Calculated properties

When Ga2PAs (alloy, F-43m) is measured, the band gap is 2.0 eV (300 K). GW (G0W0 from PBE) gives Ga2PAs in Pmn21 a theoretical bandgap of 1.6 eV.

SCAN gives CuGaOSe in P3m1 (on the lattice of CuGaOTe) an average DOS within approximately ±0.2 eV of the Fermi level of 0.425 states/eV per atom.

r2SCAN gives Ni$_{4}$SiGe$_{3}$ in #146 a density of states at the Fermi level of 0.297 states/eV per atom.

Experimentally, MnSe (F-43m) has a volume of 24.64 Å³/atom (diffraction). PBEsol predicts that zinc blende MnSe (remark: not the ground state) has an atomic volume of 25 Å³/atom.

PBE gives SrPbHf$_{2}$O$_{6}$ in #123 (remark: without LO-TO splitting) a maximum zone-center phonon frequency (no LO-TO splitting) of 757 cm^-1.

PBE gives CuZr in #63 (ε_[001] = +1%, uniaxial) a theoretical bandgap of 0.0 eV.

SevenNet-0 (machine-learned potential) gives BaY$_{2}$CuO$_{5}$ in #71 a wavenumber of the lowest-lying optical phonon at the Brillouin zone centre (negative if imaginary) of -57.86 cm^-1.

r2SCAN predicts that Ge$_{2}$ZrO$_{6}$ in #71 has an enthalpy of formation of -1.9 eV/atom.

PBE predicts that NbWO$_{4}$ in #65 (ε_[100] = -0.8%, uniaxial) has a maximum distance from Nb to its first-shell neighbors of 2.076 angstrom and an average strain perpendicular to the loading direction of 0.152 %.

As measured, BN (zinc blende (cubic), F-43m) at ambient pressure has a highest zone-centre phonon of 1056 cm⁻¹ (Raman scattering). r2SCAN predicts that zinc blende BN (at 1.5 GPa) (remark: without LO-TO splitting) has a maximum zone-center phonon frequency (no LO-TO splitting) of 1048 cm^-1.

PBE gives GaAlO$_{3}$ in #148 (-1.6% (0001) biaxial strain) a strain perpendicular to the (0001) plane of 0.953 %.

PET-OMat-S (machine-learned potential) gives Mn$_{2}$Fe$_{2}$PtNi$_{3}$ in #38 a wavenumber of the lowest-lying optical phonon at the Brillouin zone centre (negative if imaginary) of 106.2 cm^-1.

revPBE predicts that rock-salt NbC in Fm-3m has an average DOS within approximately ±0.2 eV of the Fermi level of 0.375 states/eV per atom and a ⟨v$_{F}$⟩ of 7.961 10⁵ m/s.

r2SCAN predicts that LaNiGa$_{2}$ in #65 (at 12 GPa) has a theoretical bandgap of 0.0 eV.

PBE gives SrNi$_{2}$Ag$_{6}$In$_{3}$ in #191 an a-axis length of 8.493 angstrom and a c of 4.076 angstrom.

PBEsol predicts that VSeO4 in P21/c (spins alternating (010) planes) has an atomic volume of 13 Å³/atom.

In experiments on AlSb (4-coordinated, F-43m), the bulk modulus is 57.3 GPa. PBE+D3(BJ) gives wurtzite AlSb an incompressibility of 54 GPa.

PBE+U predicts that AgMnOF3 in P21 has a net magnetic moment μ of 0.5 Bohr magnetons per atom.

LDA predicts that CdMg$_{7}$S$_{6}$Te$_{2}$ in #156 has a hole effective mass (harmonic mean over directions) of 0.454 m0.

PBEsol gives BaPb$_{3}$Al$_{2}$Ta$_{2}$O$_{12}$ in #107 (remark: doubtful) an electron band mass of 0.41 m0.

Experimentally, CuI (F-43m) has a band gap of 2.95 eV. HSE06 gives gamma-CuI in #216 a theoretical direct band gap of 2.659 eV.

PBE gives MgTiO$_{3}$ in #12 (+1% (001) biaxial strain) a hole effective mass (harmonic mean over directions) of 2.435 m0.

MACE-MPA-0 (machine-learned potential) predicts that B$_{2}$Te$_{5}$ in #87 (remark: without LO-TO splitting) has a maximum zone-center phonon frequency (no LO-TO splitting) of 539 cm^-1.

PBE gives IrNiGeSi in #6 an atomic volume of 14 Å³/atom.